At the PET-OMat-S (machine-learned potential) level, CoRhRu2 [#25] shows a B0 of 232 GPa.
According to PBE, SrPbTi2O6 [Fm-3m] (remark: doubtful) has an electron effective mass m* of 0.63 mₑ.
According to PBE, Al4Ba [#139] (under biaxial strain of +4.5% in the (001) plane) has an electronic density of states near the Fermi level (within about 0.2 eV) of 0.344 states/eV per atom, a strain energy of 24.36 meV/atom and a mean biaxial stress (tension positive) of 3.242 GPa.
At the PET-OMat-S (machine-learned potential) level, Hg3Sb [#25] (keeping the Ag3Sb lattice) shows a B0 of 153 GPa.
At the LDA level, cubic perovskite NbSrO3 [#221] (-1% uniaxial deformation along [110]) shows a lowest zone-center optical phonon frequency (negative if imaginary) of 101.3 cm^-1.
At the PBEsol level, Rh2Ni [#71] shows a formation energy from the elements of 0.03 eV atom⁻¹.
At the TPSS level, CuPSe2 [#160] (remark: doubtful) shows an electronic density of states near the Fermi level (within about 0.2 eV) of 0.096 states/eV per atom.
At the r²SCAN level, Fe2GdGe2 [#139] (remark: doubtful) shows a magnetic moment of 2.35 μB/atom.
At the PBEsol level, orthorhombic TiBaO3 (+1.5% uniaxial deformation along [001]) (remark: without LO-TO splitting) shows a highest phonon wavenumber at q = 0 (without LO–TO splitting) of 538 cm^-1. Measurements on unstrained TiBaO3 (Amm2) find a highest zone-centre phonon of 532 cm⁻¹ (Raman scattering).
At the PBE+D3(BJ)+SOC level, 4H-Au (P63/mmc before relaxation) shows an electronic density of states near the Fermi level (within about 0.2 eV) of 0.305 states/eV per atom and a mean Fermi velocity ⟨vF⟩ of 12.32 10⁵ m/s.
According to PBE, CaCu5-type Ni5Y (under biaxial strain of +2% in the (0001) plane) has a magnetic moment of 0.24 μB/atom.
According to PBE, antifluorite K2Se [Fm-3m] has a density of 2.241 g cm⁻³, a mean nearest-neighbor separation of 3.357 Å, a length of lattice vector a of 7.752 Å and an average distance from the Se site to its 8 nearest neighbors of 3.357 Å. In experiments on it, the density is 2.29 g/cm³ (cubic, 298 K) and a = 7.695 Å (CaF2 type).
According to revPBE, SnHfSr3O7 [#107] has an electron effective mass m* of 0.47 mₑ.
At the LDA level, Nb5HfN6 [#12] (-2.4% uniaxial deformation along [100]) shows an average volume per atom of 10.4 Å³/atom.
According to PBE, CdGe4Se2Te3 [#107] has a density of 5.855 g cm⁻³, a mean nearest-neighbor separation of 2.742 Å, a length of lattice vector a of 4.145 Å, a cell length c of 31.16 Å and an average distance from the Cd site to its 5 nearest neighbors of 2.987 Å.
According to PBEsol, Cd6SiGeO2 [#44] has an electronic density of states near the Fermi level (within about 0.2 eV) of 0.202 states/eV per atom.
According to LDA, CoNi3GeSi3 [Pm] has an electronic density of states near the Fermi level (within about 0.2 eV) of 0.285 states/eV per atom.
At the PW91 level, ordered PtGe0.5Si0.5 [#26] (under biaxial strain of -1% in the (001) plane) shows an electronic density of states near the Fermi level (within about 0.2 eV) of 0.232 states/eV per atom.
At the PBEsol level, Nb2MgO6 [#113] shows a calculated band gap of 2.47 eV. Experimentally, Nb2MgO6 (Pbcn) has an optical gap of 4.2 eV (single crystal, 15 K, optical absorption edge).
At the HSE06@PBE level, Zn5CdS5Se [#156] (under biaxial strain of -2% in the (11-20) plane) shows a calculated band gap of 2.25 eV.
At the PW91 level, Pd2Pt2GeSi3 [#6] (remark: doubtful: it includes the strain energy of another functional's geometry) shows a formation energy from the elements of -0.54 eV atom⁻¹.
At the PBE+D3(BJ) level, epsilon-InSe [P-6m2] shows an average volume per atom of 29.0 Å³/atom.
According to PET-OMat-S (machine-learned potential), AuNiSi4 [#123] has a formation energy from the elements of -0.01 eV atom⁻¹.
According to PBEsol, Zr2HfBa3O9 [#65] (strained +2.4% in shear between [100] and [001]) has a strain energy of 2.328 meV/atom and a shearing stress of 2.133 GPa.
At the PBEsol level, AlMn3C [#221] shows a magnetic moment of 0.75 μB/atom. Experimentally, AlMn3C (Pm-3m) has a net moment of 0.72 μB/atom (extrapolated to 0 K, from the saturation magnetisation, on an induction-melted alloy).
At the AM05+SOC level, purple gold (Al2Au) shows an electronic density of states near the Fermi level (within about 0.2 eV) of 0.298 states/eV per atom and a mean Fermi velocity ⟨vF⟩ of 10.45 10⁵ m/s.
At the PET-OMat-S (machine-learned potential) level, CdHgTe2 [P3m1] shows an arithmetic mean of the Voigt and Reuss shear moduli of 13.09 GPa, a Young's modulus (Voigt–Reuss–Hill average) of 34.48 GPa, an elastic stiffness c11 of 50.49 GPa, an elastic stiffness c12 of 26.05 GPa, an elastic stiffness c13 of 17.75 GPa and an elastic stiffness c33 of 58.71 GPa.
According to PBE0@PBE, ordered Mg0.375Zn0.625O [#6] (strained +1.5% in shear between [001] and [010]) has a calculated direct band gap of 4.009 eV.
At the PBEsol level, ordered Si0.5Sn0.5 [#194] shows an average volume per atom of 26.8 Å³/atom.
According to LDA, Ba3P [#193] (under 2 GPa) (remark: without LO-TO splitting) has a highest phonon wavenumber at q = 0 (without LO–TO splitting) of 270 cm^-1.
According to r²SCAN, Hf3C2 [#194] (under 1.5 GPa) has an electronic density of states near the Fermi level (within about 0.2 eV) of 0.247 states/eV per atom.
According to PBEsol, NbYN2S [#187] (-0.5% uniaxial deformation along [0001]) has a lowest zone-center optical phonon frequency (negative if imaginary) of 74.95 cm^-1.